GaO(OH) (R3m) | r2SCAN meta-GGA | V/N: 8.8 Å³/atom; vs measured: GaO(OH) (Pnma): volume 8.21 Å³/atom (303 K, diffraction)